| crystal | symmetry | case | method | remark | result | lab value |
|---|---|---|---|---|---|---|
| W2Mo (010) | Fmmm | 6.8 Å thick film | PET-OMat-S (machine-learned potential) | - | surface energy 3.1 J/m2 | - |
| BaFe2PAs | I4mm | - | PET-OMat-S (machine-learned potential) | - | bulk modulus 79 GPa | - |
| PdNi5 | C2/m | Ag replacing Ni (AgNi) (next to 9 Ni and 3 Pd), substituted fraction x = 1/30 | PBEsol | - | lattice constant a 8.330 Å; lattice constant b 2.553 Å; lattice constant c 7.051 Å; mean distance from the doped site to its 12 nearest neighbours 2.599 Å; change in volume per atom 1.548 % | - |
| brucite H2MgO2 | - | - | PBE+D3(BJ) | - | volume 8 Å³/atom | volume 8.15 Å³/atom (diffraction) |
| MgHgZnTe3 (11-20) | P3m1 | 6.7 Å thick film | HSE06 | - | computed smallest direct gap 2.286 eV | - |
| tetragonal FeTe | P4/nmm | sheet, 4 layers | r2SCAN | - | density of states within about 0.2 eV of the Fermi level 0.492 states/eV per atom; spin polarisation near the Fermi level 32.68 %; largest spin moment on one atom 2.554 μB | - |
| PdSeS | P21/c | - | HSE06 | - | computed widest gap near the Fermi level 0.430 eV; computed gap between filled and empty levels 0.430 eV | PdSeS (alloy, Pbca): band gap 0.65 eV |
| GeSi3C3Sn | P3m1 | (11-20) surface, 8.3 Å film | LDA | doubtful: the gap is so narrow that the bands may be crossed or inverted | computed band gap 0.1 eV | - |
| GaAl5As6 | C2/m | - | SevenNet-0 (machine-learned potential) | - | volume 19 Å³/atom | - |
| InGaN2 | P-4m2 | - | PBEsol | - | lattice constant a 3.336 Å; lattice constant c 4.783 Å | - |
| 3C-AlN | - | - | PBE+D3 | - | volume 11 Å³/atom | AlN (P63mc): volume 10.43 Å³/atom (diffraction) |
| CoGa3 (100) | P42/mnm | 9.4 Å thick film | LDA | doubtful: it includes the strain energy of another functional's geometry | surface energy 1.8 J/m2 | - |
| In2Te5 | Cmc21 | ultrathin sheet, 1L | r2SCAN+D3(BJ) | - | mean distance to the nearest neighbour 2.812 Å; height between the outermost atoms 4.121 Å; lattice constant a 4.321 Å; lattice constant b 16.66 Å | - |
| SnBiSbTe4 | R3m | ultrathin sheet, 1L | LDA | - | ionization energy 5.3 eV | - |
| GeSb2Se2Te2 | R3m | neutral vacant Se site (VSe) (next to 3 Sb), supercell size: 28 atoms, reference: pure elements | SevenNet-0 (machine-learned potential) | doubtful: it includes the strain energy of another functional's geometry | formation energy 0.9 eV | - |
| Mg3As2 | P42/nmc | neutral vacant As site (VAs) (site 2 of 3), 40-site supercell | rSCAN | doubtful: the moment doesn't fit the electron count, so bands are partly filled on this k-mesh | computed widest gap near the Fermi level 0.586 eV; computed gap between filled and empty levels 0.000 eV | undoped Mg3As2 (cubic, Ia-3): band gap 2.6 eV |